Simulation summary

| formula | space group | case | method | remark | result | observed |
|---|---|---|---|---|---|---|
| Sn2SbS2I3 | Cmcm | +3% biaxial strain in the (010) plane, other dimensions held | rev-vdW-DF2 | - | avg. NN distance rNN 2.923 Å; shortest bond length from S to its first coordination sphere 2.627 Å; maximum distance from S to its first-shell neighbors 2.904 Å | - |
| Ga2YN3 | #164 | same cell size and shape as YSc2N3 | LDA | - | theoretical smallest direct gap 0.960 eV | - |
| WSeS | P-6m2 | -2.4% biaxial strain in the (0001) plane | PBE+D3(BJ) | - | electron effective mass 0.47 m0 | - |
| NbVNa2O6 | #225 | - | rSCAN | - | heat of formation -2.49 eV per atom | - |
| Nb4CAs3 | #156 | - | PET-MAD-S 1.6 (machine-learned potential) | without LO-TO splitting | highest-frequency Γ mode without LO–TO splitting 590 cm-1 | - |
| MnNiAs | P-62m | at 6 GPa | r²SCAN | - | magnetic moment per atom 1.16 μB per atom | - |
| InAlSb2 | R3m | -0.75% biaxial strain in the (0001) plane | GGA-PBEsol | - | hole eff. mass (directional harmonic avg.) 0.079 m0; strain energy 1.148 meV/atom; average in-plane stress (tensile positive) -0.772 GPa | - |
| TiPt2Se4Te2 | C2/m | - | PET-OMat-S (machine-learned potential) | doubtful: it relaxed to a cell whose proportions differ from the given one's by over 8%; without LO-TO splitting | highest-frequency Γ mode without LO–TO splitting 221 cm-1 | - |
| Ta3Sr2BaO9 | #65 | - | TPSS | doubtful: it includes the strain energy of another functional's geometry | heat of formation -2.92 eV per atom | - |
| Ni3PtGe2Si2 | #6 | - | GGA-PBEsol | - | shortest bond length from Si to its first coordination sphere 2.235 Å; maximum distance from Si to its first-shell neighbors 2.752 Å | - |
| PtTlRbI6 | #216 | - | PW91 | doubtful | hole eff. mass (directional harmonic avg.) 0.855 m0 | - |
| PdCo | R-3m | - | GGA-PBEsol | - | magnetic moment per atom 1.08 μB per atom | PdCo (alloy, Fm-3m): saturation moment per atom 1.165 μB (magnetic induction) |